Simulation summary

PET-OMAD-S (machine-learned potential) run on RuY in P63/mmc finished: Hill-averaged shear modulus GH = 44.77 GPa, Young's modulus (Voigt–Reuss–Hill average) = 118.3 GPa, relative energy E_rel vs. the CsCl-type polymorph = 50.33 meV per atom, νH = 0.321, longitudinal wave velocity of the polycrystalline aggregate = 4.888 km s⁻¹, transverse elastic wave velocity in the polycrystal = 2.508 km s⁻¹
PBEsol+DMFT run on Al2CrZr3C2 in P-3m1, at the lattice parameters of Zr3NbAl2C2 finished: calculated bandgap energy = 0.00 eV
r2SCAN meta-GGA run on Pt5Pd in C2/m, -1.5% uniaxial strain parallel to [010] finished: DOS within ~0.2 eV of EF = 1.702 states/eV per atom, ΔE vs. the undeformed cell = 2.245 meV per atom, tension-positive uniaxial stress = -3.549 GPa
vdW-DF-cx run on PdSBr in C2/m, (001) plane strained biaxially by +1.5% finished: mean atomic volume = 22.1 Å³/atom
GGA-PBEsol run on SnMn3 in P63/mmc, external pressure of 2 GPa finished: lattice constant a = 5.346 Å, cell length c = 4.234 Å, crystal density = 8.986 g/cm^3, mean nearest-neighbour (NN) spacing = 2.489 Å, shortest Sn nearest-neighbour distance = 2.677 Å, maximum distance from Sn to its first-shell neighbors = 2.706 Å
MACE-MPA-0 (machine-learned potential) run on NiCuPTe2 in Cmc21 finished: heat of formation = -0.08 eV/atom
r2SCAN meta-GGA run on RuSe4 in C2/m, +3% biaxial strain in the (001) plane finished: DOS within ~0.2 eV of EF = 0.259 states/eV per atom
GFN1-xTB (tight binding) run on ordered ZrSe0.5S0.5 in C2/c finished: mean atomic volume = 21.2 Å³/atom
GGA-PBEsol run on B2 RuHf, -1.5% uniaxial strain parallel to [111] (remark: without LO-TO splitting) finished: highest phonon wavenumber at q = 0 (without LO–TO splitting) = 181 1/cm
MS1 run on FeRbCl3 in Pm-3m finished: DOS within ~0.4 eV of EF = 0.836 states/eV per atom, largest atomic spin magnetic moment = 3.558 Bohr magnetons; vs observed: FeRbCl3 (P63/mmc): ordered moment 2 μB (for Fe, 1.6 K, neutron powder diffraction)
HSE06 hybrid DFT run on CuNbO3 in P21/c, +0.8% biaxial strain in the (100) plane finished: onset of the high-absorption region (α ≥ 10/μm) = 2.275 eV, R(589 nm) = 29.35 %, index of refraction at 589 nm = 3.358, extinction coefficient at 589 nm = 0.143, index of refraction at 193 nm = 2.602, extinction coefficient at 193 nm = 1.169
SevenNet-l3i5 (machine-learned potential) run on Co6Nb6Ta in R-3m finished: incompressibility = 214 GPa
rev-vdW-DF2 run on Pb2TlF5 in I4/mmm (remark: without LO-TO splitting) finished: highest phonon wavenumber at q = 0 (without LO–TO splitting) = 352 1/cm
GGA-PBEsol run on Ta3HfO6 in R-3 finished: heat of formation = -2.74 eV/atom
HISS run on Pd2CaGeSi in P4/nmm finished: mean atomic volume = 18.1 Å³/atom
MACE-MPA-0 (machine-learned potential) run on quaternary Heusler CoFeCrGe, (001) plane strained biaxially by +0.8% finished: ΔE vs. the undeformed cell = 0.477 meV per atom, mean in-plane stress (negative in compression) = 0.865 GPa
r2SCAN0 run on ZnHgBe2S4 in Cm finished: calculated lowest direct band-gap energy E_dir = 3.782 eV
r2SCAN+D3(BJ) run on Cs3H2F in I4/mmm finished: mean atomic volume = 29.4 Å³/atom
GGA-PBEsol run on Co2Fe2Mn3 in Fmmm, uniaxial strain ∥ [001]: +2.4%, transverse dimensions constant finished: DOS within ~0.2 eV of EF = 1.571 states/eV per atom, spin polarization near the Fermi level = 12.72 %, largest atomic spin magnetic moment = 2.313 Bohr magnetons, ΔE vs. the undeformed cell = 7.554 meV per atom, tension-positive uniaxial stress = 9.190 GPa
GGA-PBEsol run on V2CuO6 in P-1, uniaxial strain ∥ [001]: +2%, transverse dimensions constant (remark: doubtful) finished: directionally averaged hole effective mass (harmonic mean) = 3.674 m_0
MACE-MPA-0 (machine-learned potential) run on AuSr2AsO6 in C2/m finished: mean atomic volume = 13.8 Å³/atom
GGA-PBEsol run on Al3NiCo4 in P4mm finished: heat of formation = -0.27 eV/atom
GGA-PBEsol run on BaPuO3 in Pm-3m finished: mean atomic volume = 16.4 Å³/atom; vs observed: BaPuO3 (Pnma): volume 16.84 Å³/atom (diffraction)
r2SCAN+rVV10 run on YbMn2Ge2 in I4/mmm, +1.6% biaxial strain in the (001) plane (remark: not the ground state; 4f moments left out) finished: DOS within ~0.2 eV of EF = 0.385 states/eV per atom, spin polarization near the Fermi level = 0.72 %, largest atomic spin magnetic moment = 3.864 Bohr magnetons; vs observed: unstrained YbMn2Ge2 (I4/mmm): ordered moment 3.03 μB (powder, for Mn, 10 K, neutron diffraction)
GGA-PBEsol run on Cd2Sn2SeTe3 in R-3m finished: DOS within ~0.2 eV of EF = 0.173 states/eV per atom
r2SCAN+rVV10 run on GaS in R-3m, (10-10) plane strained biaxially by +1% finished: directionally averaged hole effective mass (harmonic mean) = 0.550 m_0
r2SCAN meta-GGA run on InCu4Zn in F-43m, at the lattice parameters of MgCu4In finished: DOS within ~0.2 eV of EF = 0.407 states/eV per atom
r2SCAN meta-GGA run on IrNi5CuAu in Immm finished: DOS within ~0.2 eV of EF = 0.897 states/eV per atom, spin polarization near the Fermi level = -52.97 %, largest atomic spin magnetic moment = 0.753 Bohr magnetons
DFT-LDA run on Fe2USi2 in I4/mmm finished: magnetic moment per atom = 0.00 μB per atom
r2SCAN meta-GGA run on B7N5P2 in R3m finished: heat of formation = -0.64 eV/atom
HSE06 hybrid DFT run on K2ZrTaO6 in Fm-3m, +1.5% biaxial strain in the (001) plane finished: DOS within ~0.2 eV of EF = 0.457 states/eV per atom, ΔE vs. the undeformed cell = 7.560 meV per atom, mean in-plane stress (negative in compression) = 5.684 GPa
GGA-PBEsol run on SnZn2La5 in I4/mcm finished: DOS within ~0.4 eV of EF = 1.269 states/eV per atom, Hill-averaged shear modulus GH = 17.16 GPa, Young's modulus (Voigt–Reuss–Hill average) = 45.66 GPa, C11 = 73.22 GPa, C12 = 29.87 GPa, C13 = 33.05 GPa